When HfZrSi₂O₈ (#119) (at 6 gigapascals) is calculated with MACE-MPA-0 (machine-learned potential) (remark: without LO-TO splitting), the highest Γ-point phonon frequency is 995 cm^-1. In experiments on HfZrSi2O8 (alloy, I41/amd) at ambient pressure, the highest zone-centre phonon is 1014 cm⁻¹ (Raman spectroscopy). When SrYbMg4Sb4 (P2/m) is calculated with PET-OMat-S (machine-learned potential) (remark: without LO-TO splitting), the highest Γ-point phonon frequency is 248 cm^-1. When LiH₂OCl (#63) (-0.75% equibiaxial strain in (100)) is calculated with PET-OMat-S (machine-learned potential) (remark: without LO-TO splitting), the highest Γ-point phonon frequency is 3396 cm^-1. We ran GFN1-xTB (tight binding) on Ga7AlAs8 (P-4m2) (remark: without LO-TO splitting) and found that its highest Γ-point phonon frequency is 335 cm^-1. We ran GGA-PBE on titanium dioxide (#227) (-1.6% axial strain in the [001] direction) (remark: without LO-TO splitting) and found that its highest Γ-point phonon frequency is 973 cm^-1. Experiment gives unstrained TiO2 (rutile, P42/mnm) a highest zone-centre phonon of 826 cm⁻¹ (Raman-active B2g mode). We ran PET-OMat-S (machine-learned potential) on TaCrN2 (P-6m2) (remark: not the ground state; without LO-TO splitting) and found that its highest Γ-point phonon frequency is 664 cm^-1. When NiHgF₃ (#221) is calculated with MACE-MPA-0 (machine-learned potential) (remark: without LO-TO splitting), the highest Γ-point phonon frequency is 402 cm^-1. When GaAl₃O₆ (#146) (-0.75% equibiaxial strain in (0001)) is calculated with DFT-LDA (remark: without LO-TO splitting), the highest Γ-point phonon frequency is 747 cm^-1. When Be (P63/mmc) (+1.6% biaxial strain in the (0001) plane, other dimensions held) is calculated with GGA-PBEsol (remark: without LO-TO splitting), the highest Γ-point phonon frequency is 691 cm^-1. When tantalum nitride (#186) (at 8 gigapascals) is calculated with CHGNet 0.3.0 (machine-learned potential) (remark: doubtful: it relaxed to a cell whose proportions differ from the given one's by over 8%; without LO-TO splitting), the highest Γ-point phonon frequency is 386 cm^-1. We ran GGA-PBE on Mg₂AsCl (#160) (remark: without LO-TO splitting) and found that its highest Γ-point phonon frequency is 317 cm^-1. When zinc-blende CdS (F-43m) is calculated with GGA-PBEsol (remark: without LO-TO splitting), the highest Γ-point phonon frequency is 234 cm^-1. Experiment gives CdS (F-43m) a highest zone-centre phonon of 246 cm⁻¹ (film, 4.1 nm, 100 K, in situ resonant Raman). We ran SevenNet-l3i5 (machine-learned potential) on Na₆Te₂O₈FCl (#225) (remark: without LO-TO splitting) and found that its highest Γ-point phonon frequency is 776 cm^-1. We ran SevenNet-0 (machine-learned potential) on InAgO (#123) (remark: doubtful: it relaxed to a cell whose proportions differ from the given one's by over 8%; without LO-TO splitting) and found that its highest Γ-point phonon frequency is 242 cm^-1. When ThTe2 (Pnma) is calculated with SevenNet-0 (machine-learned potential) (remark: without LO-TO splitting), the highest Γ-point phonon frequency is 136 cm^-1. We ran rigid-ion Morse (force field) on 2H delafossite copper aluminum oxide (remark: without LO-TO splitting) and found that its highest Γ-point phonon frequency is 979 cm^-1. Experiment gives CuAlO2 (delafossite, R-3m) a highest zone-centre phonon of 767 cm⁻¹ (powder, Raman spectroscopy). We ran PET-MAD-S 1.6 (machine-learned potential) on cubic barium titanate (-2.4% equibiaxial strain in (001)) (remark: without LO-TO splitting) and found that its highest Γ-point phonon frequency is 491 cm^-1. As measured, unstrained BaTiO3 (P4mm) has a highest zone-centre phonon of 515 cm⁻¹ (single crystal, Raman). When zinc-blende manganese mononitride (+2% equibiaxial strain in (110)) is calculated with r²SCAN (remark: without LO-TO splitting), the highest Γ-point phonon frequency is 556 cm^-1. We ran PET-MAD-S 1.6 (machine-learned potential) on copper aluminum ditelluride (#160) (remark: without LO-TO splitting) and found that its highest Γ-point phonon frequency is 373 cm^-1. When Nb₂Se₅ (#65) is calculated with GGA-PBE (remark: without LO-TO splitting), the highest Γ-point phonon frequency is 232 cm^-1. When RuFeTe₂Se₂ (#10) (+1% equibiaxial strain in (100)) is calculated with r²SCAN (remark: doubtful; without LO-TO splitting), the highest Γ-point phonon frequency is 289 cm^-1. When Ge₃Si₃N₈ (#146) is calculated with GGA-PBE (remark: without LO-TO splitting), the highest Γ-point phonon frequency is 882 cm^-1. When A-type Lu2O3 (P-3m1) (+1.5% biaxial strain in the (0001) plane) is calculated with PET-OMat-S (machine-learned potential) (remark: without LO-TO splitting), the highest Γ-point phonon frequency is 505 cm^-1. When unstrained Lu2O3 (Ia-3) is measured, the highest zone-centre phonon is 612 cm⁻¹ (Raman). We ran GGA-PBEsol on zinc indium telluride (#82) (at 6 gigapascals) (remark: without LO-TO splitting) and found that its highest Γ-point phonon frequency is 216 cm^-1. In the lab, ZnIn2Te4 (I-4) at ambient pressure shows a highest zone-centre phonon of 171 cm⁻¹ (far-infrared reflectivity).